C5H11NO5S (P-1): calculated and measured properties

Volume
- lab: 8.80 Å³/atom (115 K, diffraction)
- calculated, r²SCAN+rVV10: 8.4 Å³/atom